{"compound": "In8Te4Se3S", "system": "sheet, +0.75% biaxial strain in its plane", "method": "PBE0@PBE", "calculated E_g [eV]": 2.4}
{"compound": "BaSrTi2O6", "space_group": "Pm", "system": "+0.75% uniaxial strain along [010]", "method": "rigid-ion Morse (force field)", "remark": "doubtful", "strain energy [meV/atom]": 0.313, "stress along the uniaxial loading direction (positive for tension) [GPa]": 1.060}
{"compound": "AlSc2N3", "space_group": "C2/m, #12", "method": "DFT-PBEsol", "cell volume per atom [Å3/atom]": 10}
{"compound": "PbCsHBr2", "space_group": "P4/mmm, #123", "method": "DFT (LDA)", "remark": "without LO-TO splitting", "maximum zone-center phonon frequency (no LO-TO splitting) [cm^-1]": 109}
{"compound": "ordered CsSn0.5Ge0.5Br3", "space_group": "P4/m, #83", "system": "+2.4% (100) biaxial strain, out-of-plane dimension fixed", "method": "DFT (LDA)", "conduction-band effective mass [m_0]": 0.12}
{"compound": "NbN", "space_group": "I41md", "method": "SevenNet-0 (machine-learned potential)", "remark": "without LO-TO splitting", "maximum zone-center phonon frequency (no LO-TO splitting) [cm^-1]": 546}
{"compound": "4H-SiC", "method": "RPBE", "cell volume per atom [Å3/atom]": 11, "lab value": "SiC (R3m): volume = 10.35 Å³/atom (diffraction)"}
{"compound": "AlBN2", "space_group": "P3m1, #156", "system": "+3% (0001) biaxial strain, out-of-plane dimension fixed", "method": "GLLB-SC", "conduction-band effective mass [m_0]": 0.57}
{"compound": "Fe2C", "space_group": "Pnnm, #58", "method": "BLYP", "calculated E_g [eV]": 0.0}
{"compound": "Nb2FeSr3O9", "space_group": "P-3m1, #164", "method": "PBE+U", "net magnetic moment μ [μ_B/atom]": 0.3}
{"compound": "NbTi9", "space_group": "P-6m2, #187", "system": "uniaxial strain ε = +1.5% along [0001]", "method": "GFN1-xTB (tight binding)", "cell volume per atom [Å3/atom]": 17}
{"compound": "ordered Na0.75Rb0.25F", "space_group": "Cmmm, #65", "method": "DFT-PBE", "cell volume per atom [Å3/atom]": 16}